First-principles data

We ran r2SCAN on Hf5NbC6 (space group C2/m) and found that its theoretical density is 11.95 g cm⁻³, its energy relative to the most stable decomposition products is -4 meV/atom, its E_coh per atom is 8.02 eV atom⁻¹ and its Fermi-level density of states is 0.16 per eV per atom.

When CuSbSe2 (Pnma) is measured, the formation enthalpy is -98.4 kJ/mol, or -0.255 eV per atom (at 298 K, by electromotive force measurements). When CuSbSe2 (space group No. 156) is calculated with r²SCAN+rVV10, the formation energy is -0.2 eV atom⁻¹.